Calculated properties

## NiAs-type aluminium phosphide [No. 194], substitutional Bi on the Al site, on 1 of 24 sublattice sites
r²SCAN+SOC results
density of states within about 0.4 eV of the Fermi energy: 0.141 states/eV per atom

## (100)-oriented KAg₂PSe₄ surface [No. 121], film 10.3 angstroms in thickness
GGA-PBEsol results
EA: 3.6 eV

## Cs2MgCrH6 [P-3m1]
r²SCAN results
highest spin magnetic moment among all atomic sites: 2.019 μ_B

## Cu₄Sn₃Bi [No. 25], substitutional Pb on the Bi site, on 1 of 4 sublattice sites
N12 results
remark: doubtful: it includes the strain energy of another functional's geometry
substitutional energy: 0.2 eV

## CaHf4Zn5 [P4/mmm], (110) surface, 9.4 Å film
HSEsol results
density of states within about 0.2 eV of the Fermi energy: 0.490 states/eV per atom

## (112̄0)-oriented YScCS surface [No. 160], film 7.1 angstroms in thickness
r²SCAN+D3(BJ)-ATM results
ionisation energy: 3.5 eV

## zincblende aluminium antimonide, substitutional Nb on the Al site, on 1 of 16 sublattice sites
GGA-PBEsol results
net μ_spin per cell: 1.999 μ_B
highest spin magnetic moment among all atomic sites: 1.264 μ_B

## HgZn₂S₂Te [No. 156], neutral antisite S on the Te sublattice, relative to the pure elements, supercell of 24 atoms
GGA-PBEsol results
energy of formation: -0.8 eV

## Ga₂AlB₅N₈ [No. 160], substitutional C on the N site (site 6 of 8), doped with 3.12% carbon
HSE results
calculated widest band gap in the vicinity of the Fermi level: 1.444 eV
calculated energy gap between occupied and unoccupied states: 0.000 eV
highest spin magnetic moment among all atomic sites: 0.328 μ_B

## LiCdBO₃ (lithium cadmium borate) [No. 2], (110) surface plane, film 4.4 angstroms in thickness
r²SCAN+D3(BJ) results
remark: doubtful: it includes the strain energy of another functional's geometry
surface energy per unit area: 1.0 J m-2

## (010)-oriented Cu₂AsSe₂S surface [No. 36], film 3.7 angstroms in thickness
HSE12 results
remark: doubtful
density of states within about 0.2 eV of the Fermi energy: 0.323 states/eV per atom

## (010)-oriented Ti₃Sn surface [No. 63], film 5.2 angstroms in thickness
GGA-PBEsol results
surface energy per unit area: 1.8 J m-2

## V12Ga3Sn [Pmmm], neutral V-on-Ga antisite (site 1 of 2), 32-atom cell
DFT-LDA results
density of states within about 0.4 eV of the Fermi energy: 1.324 states/eV per atom

## Li₂ThTl₂S₄ [No. 12], neutral antisite S on the Tl sublattice, relative to the pure elements, supercell of 36 atoms
HSE results
remark: doubtful: it includes the strain energy of another functional's geometry
energy of formation: 2.3 eV

## AsO₂ (arsenic dioxide) [No. 62], freestanding sheet, 1L
HSE06+D3 results
EA: 4.4 eV

## ordered Hg₀.₅Zn₀.₅Te [No. 122]
HSE results
cell volume per atom: 32 Å^3/atom

## AgCu₂GaS₄ [No. 31], substitutional Cd on the Ga site, on 1 of 4 sublattice sites
GGA-PBEsol results
density of states within about 0.4 eV of the Fermi energy: 0.639 states/eV per atom

## FePt3Ga [C2/c], (001) surface, 4.4 Å film
GGA-PBEsol results
work function: 5.1 eV

## LiTaCoGa [F-43m]
GGA-PBEsol results
cell volume per atom: 13 Å^3/atom

## Nb₂CuCS₂ [No. 156], substitutional Sn on the Nb site (3-fold site), on 1 of 8 sublattice sites
BEEF-vdW results
density of states within about 0.4 eV of the Fermi energy: 0.268 states/eV per atom

## (010)-oriented Sr₅Ca surface [No. 59], film 18.7 angstroms in thickness
r²SCAN+rVV10 results
work function: 2.6 eV

## ordered WS₁.₄Se₀.₆, substitutional Sb on the S site (site 3 of 7) in a sheet, on 1 of 14 sublattice sites
r²SCAN results
EA: 5.4 eV

## TiSbTe [No. 12], neutral antisite Ti on the Te sublattice, supercell of 30 atoms
DFT-LDA results
remark: doubtful: the average over energy may be far from the value at the Fermi level itself, and can even change the other way
density of states within about 0.4 eV of the Fermi energy: 0.540 states/eV per atom

## Cs2SeCl6 [Fm-3m]
HSE12s results
calculated energy band gap: 3.5 eV

## ordered Ta₀.₅Nb₀.₅Ge₂ [No. 12]
r²SCAN results
cell volume per atom: 16 Å^3/atom

## Mo2RhPt [P4/mmm], neutral Pt-on-Rh antisite, 32-atom cell
r²SCAN-L results
density of states within about 0.4 eV of the Fermi energy: 0.772 states/eV per atom

## 1T-tantalum(IV) telluride [No. 164]
r²SCAN+D3(BJ) results
cell volume per atom: 27 Å^3/atom
measured: TaTe2 (C2/m): volume 26.32 Å³/atom (diffraction)

## 2H-barium nickel trioxide, substitutional vanadium on the Ni site, on 1 of 6 sublattice sites
mTASK results
calculated widest band gap in the vicinity of the Fermi level: 1.602 eV
calculated energy gap between occupied and unoccupied states: 0.000 eV

## Cs2KCr3Te6 [C2/m]
GGA-PBEsol results
incompressibility: 37 GPa

## Co₃Pt₄Ni₂ [No. 12]
GGA-PBEsol results
polycrystalline P-wave velocity: 5.067 km s⁻¹
speed of sound (shear waves, polycrystal): 2.677 km s⁻¹
Debye temperature from elastic constants: 382.3 K

## K₄Na₂AsBi [No. 187], substitutional Se on the As site, on 1 of 4 sublattice sites
SOGGA results
remark: doubtful
net μ_spin per cell: 0.245 μ_B
highest spin magnetic moment among all atomic sites: 0.005 μ_B

## (112̄0)-oriented La₂Pt₃PdSn₂ surface [No. 156], film 11.5 angstroms in thickness
r²SCAN results
surface energy per unit area: 1.1 J m-2